{"compound": "Ba3PtO4", "space_group": "I4/mmm", "method": "hybrid DFT (HSE06)", "calculated max. energy gap near EF [eV]": 3.111, "calculated energy of the lowest unoccupied state relative to the highest occupied state [eV]": 3.111}
{"compound": "BrCl3Nb", "space_group": "C2/m", "system": "neutral Br-on-Cl antisite defect (Br_Cl) (2-fold site), simulation box of 30 atoms", "method": "HSE06+D3(BJ)", "calculated max. energy gap near EF [eV]": 2.005, "calculated energy of the lowest unoccupied state relative to the highest occupied state [eV]": 2.005}
{"compound": "SrBi2O6", "space_group": "P-31m", "method": "DD-r²SCANH", "calculated max. energy gap near EF [eV]": 3.733, "calculated energy of the lowest unoccupied state relative to the highest occupied state [eV]": 3.733, "experiment": "band gap = 1.93 eV (PbSb2O6 type)"}
{"compound": "Al4AsIn2Sb5", "space_group": "P1", "system": "neutral As-on-Sb antisite defect (As_Sb) (site 1 of 5), simulation box of 24 atoms", "method": "TM", "calculated max. energy gap near EF [eV]": 0.568, "calculated energy of the lowest unoccupied state relative to the highest occupied state [eV]": 0.568}
{"compound": "Mo4SSeTe6", "space_group": "P1", "system": "Sc incorporated on the Mo sublattice (Sc_Mo) (site 2 of 4), 1 of 16 replaced", "method": "hybrid DFT (HSE06)", "calculated max. energy gap near EF [eV]": 0.267, "calculated energy of the lowest unoccupied state relative to the highest occupied state [eV]": 0.267, "net magnetic moment of the simulation cell (spin only) [Bohr magnetons]": 1, "largest on-site spin moment [Bohr magnetons]": 0.519}
{"compound": "S3Sr2Zn", "space_group": "Pnma", "system": "As incorporated on the S sublattice (As_S) (site 2 of 3), 1 of 24 replaced", "method": "DFT (PBEsol)", "calculated max. energy gap near EF [eV]": 1.265, "calculated energy of the lowest unoccupied state relative to the highest occupied state [eV]": 0.114}
{"compound": "chalcopyrite CuInSe2", "space_group": "I-42d", "system": "As substituting for In, 10% As", "method": "M06-SX", "calculated max. energy gap near EF [eV]": 1.073, "calculated energy of the lowest unoccupied state relative to the highest occupied state [eV]": 1.073, "experiment": "undoped CuInSe2 (I-42d): band gap = 1.04 eV (298 K)"}
{"compound": "O4SiZn2", "space_group": "I-42d", "method": "DD-r²SCANH", "calculated max. energy gap near EF [eV]": 6.442, "calculated energy of the lowest unoccupied state relative to the highest occupied state [eV]": 6.442, "experiment": "O4SiZn2 (willemite, R-3): band gap = 5.4 eV"}
{"compound": "Bi2O2Se", "space_group": "I4/mmm", "system": "Ga substituting for Bi, 1 in 10", "method": "GW (G₀W₀@r²SCAN)", "calculated max. energy gap near EF [eV]": 1.260, "calculated energy of the lowest unoccupied state relative to the highest occupied state [eV]": 1.260}
{"compound": "SiO2", "space_group": "P1", "system": "Mg substituting for Si (site 2 of 4), 1 in 8", "method": "hybrid DFT (HSE06)", "calculated max. energy gap near EF [eV]": 4.269, "calculated energy of the lowest unoccupied state relative to the highest occupied state [eV]": 1.674, "net magnetic moment of the simulation cell (spin only) [Bohr magnetons]": 2, "largest on-site spin moment [Bohr magnetons]": 0.672, "experiment": "undoped SiO2 (phase not stated): band gap = 9.0 eV (300 K)"}
{"compound": "As3SbSi2Zn2", "space_group": "C2", "system": "Sn incorporated on the Sb sublattice (Sn_Sb), 1 of 4 replaced", "method": "DSH", "remark": "doubtful: the moment doesn't fit the electron count, so bands are partly filled on this k-mesh", "calculated max. energy gap near EF [eV]": 0.676, "calculated energy of the lowest unoccupied state relative to the highest occupied state [eV]": 0.000, "net magnetic moment of the simulation cell (spin only) [Bohr magnetons]": 0.500, "largest on-site spin moment [Bohr magnetons]": 0.149}
{"compound": "Ba2ClN", "space_group": "R-3m", "system": "O incorporated on the Cl sublattice (O_Cl), dopant: O, 14.3%", "method": "hybrid DFT (HSE06)", "calculated max. energy gap near EF [eV]": 1.459, "calculated energy of the lowest unoccupied state relative to the highest occupied state [eV]": 0.476, "net magnetic moment of the simulation cell (spin only) [Bohr magnetons]": 1}
{"compound": "Al3GaN4", "space_group": "P-4m2", "system": "neutral Al vacancy defect (Vac_Al) (site 2 of 2), simulation box of 32 atoms", "method": "hybrid DFT (HSE06)", "remark": "doubtful: a hybrid seldom loses a moment, so this one has probably kept a false state from its start", "calculated max. energy gap near EF [eV]": 2.918, "calculated energy of the lowest unoccupied state relative to the highest occupied state [eV]": 0.000, "net magnetic moment of the simulation cell (spin only) [Bohr magnetons]": 0.000, "largest on-site spin moment [Bohr magnetons]": 0.000, "experiment": "Al0.75Ga0.25N (alloy, wurtzite, P63mc): band gap = 5.25 eV (film, 300 K, deep-UV photoluminescence)"}
{"compound": "Ga4AsSb3", "space_group": "Cm", "system": "Al substituting for Ga (site 2 of 6), 3.12% Al", "method": "HSEsol", "calculated max. energy gap near EF [eV]": 0.880, "calculated energy of the lowest unoccupied state relative to the highest occupied state [eV]": 0.880, "experiment": "undoped GaAs0.25Sb0.75 (alloy, F-43m): band gap = 0.68 eV (polycrystal, 300 K, optical)"}
{"compound": "As2O3", "space_group": "C2", "system": "Pb incorporated on the As sublattice (Pb_As), 1 of 12 replaced", "method": "HSE06+D3(BJ)", "calculated max. energy gap near EF [eV]": 3.967, "calculated energy of the lowest unoccupied state relative to the highest occupied state [eV]": 0.000, "experiment": "undoped As2O3 (phase not stated): band gap = 4.0 eV (approximate value)"}
{"compound": "Cd3ZnS3Te", "space_group": "P1", "method": "DFT (PBEsol)", "calculated max. energy gap near EF [eV]": 0.507, "calculated energy of the lowest unoccupied state relative to the highest occupied state [eV]": 0.507}